Computed values

the (11-20) rhombohedral ordered PbS0.75Se0.25 surface (R-3m, #166) (thickness t = 4.2 Å) was studied in HSE03, where its ionization energy equals 5.1 eV.

the (110) orthorhombic ordered NiGe0.5Si0.5 surface (Pmm2, #25) (thickness t = 9.1 Å) was studied in PBE, where its work function equals 4.6 eV.

A neutral Sn vacancy in MgCuSn (F-43m) (24-atom cell) was studied in PBE, where its density of states within about 0.4 eV of the Fermi level equals 0.370 states/eV per atom.

Within r2SCAN, the (001) monoclinic Ag2 Pt3 surface (C2/m, #12) (thickness t = 13.5 Å) is found to have a density of states within about 0.2 eV of the Fermi level of 0.757 states/eV per atom.

Within PBEsol, a neutral native O interstitial (O_i) in tetragonal Bi2 O2 Se1 (I4/mmm, #139) (25-atom simulation cell) is found to have a largest shift of a host atom of 0.621 Å.

Within PBEsol+D3(BJ), an isolated sheet of rhombohedral Cd1 Cl2 (R-3m, #166) (4L) is found to have an electron affinity of 4.4 eV.

cubic Ag1 Au3 Mg4 (Im-3m, #229) was studied in PET-MAD-S 1.6 (machine-learned potential), where its bulk modulus equals 78 GPa.

hexagonal Ag3 As2 Ca3 P1 (P-62m, #189) was studied in PBEsol, where its highest zone-centre vibration of the computed cell equals 243.5 cm⁻¹ and its energy of mixing from CaAgAs and CaAgP in the P-62m structure equals 4.834 meV/atom.

the (001) tetragonal Bi2 O3 surface (P-42_1c, #114) (thickness t = 8.3 Å) was studied in PBEsol, where its electron affinity equals 4.5 eV.

Measurements on Si (Fd-3m) find a volume of 20.02 Å³/atom (300 K, diffraction). Within LDA, Si is found to have a volume of 20 Å³ per atom.

Within LDA, rhombohedral C5 Ti8 (R-3m, #166) is found to have a density of states within about 0.4 eV of the Fermi level of 0.519 states/eV per atom.

Within PBEsol, trigonal N1 Nb1 (P-3m1, #164) is found to have a density of states within about 0.4 eV of the Fermi level of 0.313 states/eV per atom.